At the r2SCAN meta-GGA level, AgF (space group P6₃/mmc, #194) shows a mean atomic volume of 14.2 A^3/atom. Measurements on AgF (Fm-3m) find a volume of 14.89 Å³/atom (diffraction).
According to DFT (PBEsol), MgGe₅ (space group P-62m, #189) has a mean atomic volume of 18.4 A^3/atom.